monoclinic VNbO<sub>5</sub> [#8], -3.6% (001) biaxial strain, out-of-plane dimension fixed | PBEsol | avg. NN distance r<sub>NN</sub>: 1.745 Å | shortest Nb–neighbor distance in the first coordination shell: 1.766 Å | distance from Nb to its farthest first-shell neighbor: 2.214 Å
monoclinic Cr<sub>2</sub>Nb<sub>3</sub>N<sub>5</sub> [#12], biaxial ε<sub>∥</sub> = +2.4%, (100) plane | PBE | distance from N to its farthest first-shell neighbor: 2.258 Å | strain perpendicular to the (100) plane: -1.911 %
GeSb2S4 [R-3m], +1% biaxial strain in the (0001) plane, other dimensions held | r2SCAN | computed VBM–CBM gap: 0.00 eV
rhombohedral Mn<sub>2</sub>IrBa<sub>3</sub>O<sub>9</sub> [#160] | PBEsol (remark: doubtful) | near-Fermi-level density of states (DOS, window half-width ≈ 0.4 eV): 0.304 states/eV per atom | spin polarization near E<sub>F</sub>: -43.58 %
tetragonal SnBaO<sub>2</sub>S [#123], under an applied pressure of 8 GPa | r2SCAN | mean atomic volume: 16.8 Å^3/atom
hcp silver [#194] | WC | computed VBM–CBM gap: 0.00 eV [lab value: Ag (Fm-3m): band gap 0 eV (a metal, no gap)]
trigonal HfTe<sub>2</sub> (hafnium ditelluride) [#164] | PBE+D3(BJ) | near-Fermi-level density of states (DOS, window half-width ≈ 0.2 eV): 0.294 states/eV per atom | average Fermi velocity: 5.107 10⁵ m/s
orthorhombic PbGeS<sub>2</sub> [#26] | r2SCAN+rVV10 (remark: doubtful: it includes the strain energy of another functional's geometry) | formation energy per atom: -0.52 eV/atom
pseudocubic cadmium indium selenide, -3.6% uniaxial deformation along [100] | CHGNet 0.3.0 (machine-learned potential) | mean atomic volume: 31.2 Å^3/atom
GaVTe4 [P-6m2] | PBE+D3(BJ) | near-Fermi-level density of states (DOS, window half-width ≈ 0.2 eV): 0.778 states/eV per atom | spin polarization near E<sub>F</sub>: -28.23 % | largest atomic spin magnetic moment: 0.767 Bohr magnetons
orthorhombic Ni<sub>4</sub>Co<sub>2</sub>FeMn [#25] | MEAM (force field) | K<sub>0</sub>: 187 GPa
tetragonal TlPd<sub>5</sub>As [#123], -2% uniaxial deformation along [100] | r2SCAN | near-Fermi-level density of states (DOS, window half-width ≈ 0.2 eV): 0.154 states/eV per atom | strain energy: 1.813 meV atom⁻¹ | uniaxial tensile stress (negative in compression): -1.785 GPa
Sr3Ni2WO9 [P-3m1] | PBE+U | mean atomic volume: 12.4 Å^3/atom
Cr3Si-type PtV<sub>3</sub>, +3% (110) biaxial strain, out-of-plane dimension fixed | PBE | near-Fermi-level density of states (DOS, window half-width ≈ 0.2 eV): 1.474 states/eV per atom | mean biaxial stress (tension positive): 12.92 GPa
tetragonal VTi<sub>2</sub>Hf<sub>2</sub>N<sub>5</sub> [#139], under an applied pressure of 4 GPa | PW91 | near-Fermi-level density of states (DOS, window half-width ≈ 0.2 eV): 0.471 states/eV per atom
Cd4S2SeTe [Pmmm] | PET-OMAD-S (machine-learned potential) | mean atomic volume: 22.3 Å^3/atom
rhombohedral Fe<sub>3</sub>PdIr<sub>3</sub> [#146] | PET-OMat-S (machine-learned potential) | G<sub>H</sub>: 90.50 GPa | polycrystalline Young's modulus (Hill): 234.5 GPa | elastic constant C<sub>11</sub>: 329.0 GPa | elastic constant C<sub>12</sub>: 118.5 GPa | elastic constant C<sub>13</sub>: 118.8 GPa | elastic constant C<sub>33</sub>: 351.4 GPa
rhombohedral InTlZn<sub>4</sub>Sr<sub>2</sub> [#166] | LAK | near-Fermi-level density of states (DOS, window half-width ≈ 0.2 eV): 0.293 states/eV per atom
orthorhombic VSc<sub>2</sub>C<sub>4</sub> [#72] | PBE | formation energy per atom: -0.25 eV/atom
MgO [P63mc] | LDA | formation energy per atom: -2.92 eV/atom [lab value: MgO (Fm-3m): formation enthalpy -601.7 kJ/mol (298.15 K, coarse-grained)]
PbHgS2 [R-3m] | rSCAN | mean atomic volume: 23.7 Å^3/atom
NbSi3C3Sn [Cm], on the lattice of GeSi3C3Sn | PBE | near-Fermi-level density of states (DOS, window half-width ≈ 0.2 eV): 0.395 states/eV per atom
monoclinic CuIrTi<sub>2</sub> [#11] | LDA (remark: without LO-TO splitting) | top zone-centre optical mode: 293 1/cm
ZrAsBr, freestanding sheet, both in-plane lattice constants changed by +2% | PET-MAD-S 1.6 (machine-learned potential) (remark: without LO-TO splitting) | top zone-centre optical mode: 247 1/cm
trigonal ordered In<sub>0.25</sub>Al<sub>0.75</sub>N [#156], under an applied pressure of 2 GPa | PBEsol | (V − V<sub>0</sub>)/V<sub>0</sub>: -1.085 %
monoclinic Ti<sub>2</sub>Zr<sub>2</sub>HfN<sub>5</sub> [#12], biaxial ε<sub>∥</sub> = +1%, (001) plane | SevenNet-0 (machine-learned potential) | mean atomic volume: 11.3 Å^3/atom
hexagonal In<sub>2</sub>Ni<sub>3</sub>Ag [#187] | PBEsol | near-Fermi-level density of states (DOS, window half-width ≈ 0.2 eV): 0.587 states/eV per atom
Mg3Zn2O5 [R-3m] | rigid-ion Morse (force field) | mean atomic volume: 9.3 Å^3/atom
orthorhombic Co<sub>2</sub>Ge (dicobalt germanide) [#62] | PBE | a-axis lattice constant: 5.038 Å | unit-cell edge length b: 3.836 Å | lattice parameter c: 7.214 Å | density: 9.078 g/cm^3 | avg. NN distance r<sub>NN</sub>: 2.374 Å | shortest Co–neighbor distance in the first coordination shell: 2.353 Å [lab value: a = 5.02, b = 3.82, c = 7.26 Å (orthorhombic Co2Si-type, XRD, on the paper's own axes); Co2Ge (hexagonal, P63/mmc): density 8.91 g/cm³]
orthorhombic NbZrHf<sub>2</sub>O<sub>8</sub> [#25], +2.4% uniaxial deformation along [001] | MACE-MPA-0 (machine-learned potential) | strain energy: 5.328 meV atom⁻¹ | uniaxial tensile stress (negative in compression): 5.993 GPa
tetragonal ordered Hf<sub>0.25</sub>Zr<sub>0.75</sub>O<sub>2</sub> [#121] | rVV10 | m<sub>e</sub>*: 0.82 m₀
monoclinic NiPt<sub>2</sub>IrSi<sub>4</sub> [#6], biaxial ε<sub>∥</sub> = +1%, (010) plane | LAK | near-Fermi-level density of states (DOS, window half-width ≈ 0.2 eV): 0.226 states/eV per atom